Computed values

zinc-blende silicon carbide, +1.5% (110) biaxial strain by PBEsol on HSE06 bands with spin–orbit coupling -> mean mobility of electrons over crystal directions at 300 K 1956 cm²/(V s), average electron mobility in the strained plane at 300 K 2083 cm²/(V s), cross-plane electron mobility (normal to the strained plane, 300 K) 1702 cm²/(V s), one-third of the trace of the hole mobility tensor at 300 K 367.8 cm²/(V s), μp (∥ strained plane, avg., 300 K) 165.6 cm²/(V s), hole mobility perpendicular to the strained plane at 300 K 772.2 cm²/(V s); vs experiment: SiC (3C, F-43m): hole mobility = 0.005 m²/(V s) (300 K, undoped); unstrained SiC (F-43m): electron mobility = 800 cm²/(V s) (295 K, Hall mobility)